DFT results

| compound | space group | case | theory | result | experimental value |
|---|---|---|---|---|---|
| Mg2Ti2Pd | I4/mmm, No. 139 | - | HISS | electronic DOS in a window of about ±0.2 eV centered on the Fermi energy 0.840 states/eV per atom | - |
| silver aluminum selenide (AgAlSe2) | P3m1, No. 156 | uniaxially strained by +1% along [1-100] | MACE-MPA-0 (machine-learned potential) | atomic volume 22.1 Å^3/atom | unstrained AgAlSe2 (I-42d): volume = 23.83 Å³/atom (diffraction) |
| Ti2Ni | I4/mmm, No. 139 | - | DFT-LDA | atomic volume 13.6 Å^3/atom | Ti2Ni (Fd-3m): volume = 15.11 Å³/atom (diffraction) |
| CaSb2S4 | R-3m | - | BEEF-vdW | atomic volume 25.9 Å^3/atom | - |